DFT results

According to r²SCAN+rVV10, Rb2CuVSe4 (Fddd, no. 70) has a heat of formation of -1.06 eV atom⁻¹.
At the DD-r²SCANH with spin-orbit coupling level, Sr2LuTaO6 (P21/c, no. 14) shows an energy by which the lowest direct gap exceeds the band gap with the DD-r2SCANH functional of 0.00 eV.
According to r²SCAN+D4, SCl3F3 (I-4, no. 82) has a crystallographic density D_x of 1.86 g/cc and an energy above the convex hull of competing phases of 77 meV atom⁻¹.
According to r2SCAN, CeGd2As3 (P-3m1) has a heat of formation of -1.75 eV atom⁻¹.
According to BEEF-vdW, ThNiSi (I41md, no. 109) has an atomic volume of 19.6 Å^3/atom.
According to r2SCAN, BaAl2O4 (P6322, no. 182) has a crystallographic density D_x of 4.06 g/cc, an energy above the convex hull of competing phases of -21 meV atom⁻¹ and a cohesive energy of 6.26 eV atom⁻¹. In experiments on BaAl2O4 (P63), the density is 3.99 g/cm³.
According to r²SCAN+U, K4Cr3Br7F6 (P-6, no. 174) has a site magnetic moment (max.) of 2.48 μB, a saturation magnetization of 0.00 T and an E(lowest non-FM order) − E(FM) of -11 meV per magnetic atom.
According to PBE, Pb2I3Cl (R3, no. 146) has a net magnetic moment μ of 0.00 Bohr magnetons per atom.
According to r2SCAN, Ti2CAs (P63/mmc) has a crystallographic density D_x of 5.72 g/cc, an energy above the convex hull of competing phases of 14 meV atom⁻¹, a cohesive energy of 5.97 eV atom⁻¹ and a density of states at the Fermi level of 0.64 per eV per atom.
At the derived from the RPA on formation and cohesion (on PBEsol's orbitals) level, LiSr2Mg2N3 (P63/mmc) shows a RPA formation energy per N atom of -1.86 eV.
At the r2SCAN level, Na2BN2 (Immm) shows a net magnetic moment μ of 0.00 Bohr magnetons per atom.
At the HSE06 level, anti-Ruddlesden–Popper Ba4As2O (I4/mmm, no. 139) shows a calculated VBM–CBM gap of 1.24 eV.
At the r2SCAN level, SrBeF4 (I41/a) shows a heat of formation of -3.91 eV atom⁻¹.
According to r2SCAN, ArSi3O6 (I41/amd) has a net magnetic moment μ of 0.00 Bohr magnetons per atom.
According to r²SCAN+rVV10, Hf2OSeS2 (Pmm2, no. 25) has a net magnetic moment μ of 0.00 Bohr magnetons per atom.
At the r2SCAN level, TiW4C5 (R-3m, no. 166) (nonmagnetic calculation) shows an atomic volume of 10.2 Å^3/atom.
According to r2SCAN, Fe4NiAl8 (I4mm, no. 107) has a heat of formation of -0.28 eV atom⁻¹.
At the HSE06 level, KAgO (I4/mmm, no. 139) shows an atomic volume of 22.6 Å^3/atom. In the lab, it shows a volume of 22.40 Å³/atom (diffraction).
According to PBE, Hf4Ir7Si6 (Im-3m) (no spin) has a heat of formation of -0.97 eV atom⁻¹.
According to PBE, MnNiSi (Pnma, no. 62) has a site magnetic moment (max.) of 2.69 μB, a saturation magnetization of 0.91 T, a Fermi-level spin polarization magnitude of 50 % and an E(lowest non-FM order) − E(FM) of 101 meV per magnetic atom. As measured, it has a net moment of 0.873 μB/atom.
According to PBEsol+DMFT at 600 K with a fixed double counting, MnRhAs (Pnma, no. 62) (double counting: fixed, kelvin: 600) has a smaller of the magnetic-ion shares of the valence and conduction band edge states in DMFT, taken as 0 when no gap exists or a wide band sets it of 0.0 % and a mean persistent Mn moment (DMFT) of 3.6 μB.
At the PBE level, V2IrB6 (P-6m2, no. 187) shows a crystallographic density D_x of 7.68 g/cc, an energy above the convex hull of competing phases of 63 meV atom⁻¹, a cohesive energy of 6.66 eV atom⁻¹ and a density of states at the Fermi level of 0.28 per eV per atom.
At the r2SCAN level, Cs2PtIrO6 (P-3m1, no. 164) shows a calculated direct gap E_g^dir of 0.75 eV.
At the r2SCAN level, Sc2NiSi2 (Immm, no. 71) shows a crystallographic density D_x of 4.22 g/cc, an energy above the convex hull of competing phases of 75 meV atom⁻¹, a cohesive energy of 5.23 eV atom⁻¹ and a density of states at the Fermi level of 0.61 per eV per atom.
According to r²SCAN+U, GdBiFe2O6 (Pmc21, no. 26) has a heat of formation of -2.17 eV atom⁻¹.
At the r²SCAN+U level, Li3Fe4MoO8 (C2/m, no. 12) shows a crystallographic density D_x of 5.02 g/cc and an energy above the convex hull of competing phases of 35 meV atom⁻¹.
According to r²SCAN+rVV10, Ac2ThSnS3 (Cc) has an atomic volume of 27.3 Å^3/atom.
At the r²SCAN+rVV10 level, CdGa4Sb4Te (Cm, no. 8) shows a crystallographic density D_x of 5.64 g/cc, an energy above the convex hull of competing phases of 31 meV atom⁻¹ and a cohesive energy of 2.95 eV atom⁻¹.
At the r²SCAN+D4 level, GeSe2 (P42/nmc, no. 137) shows a calculated direct gap E_g^dir of 0.71 eV. When GeSe2 (P21/c) is measured, the band gap is 2.5 eV (crystalline).
According to r2SCAN, Sr2LuPaO6 (P21/c, no. 14) has a net magnetic moment μ of 0.00 Bohr magnetons per atom.
According to r2SCAN, HfZrCu2P2 (P-3m1, no. 164) has an atomic volume of 14.9 Å^3/atom.
According to r²SCAN+D4, ZrCl2 (P-1, no. 2) has a site magnetic moment (max.) of 0.36 μB, a saturation magnetization of 0.00 T and an E(lowest non-FM order) − E(FM) of -27 meV per magnetic atom.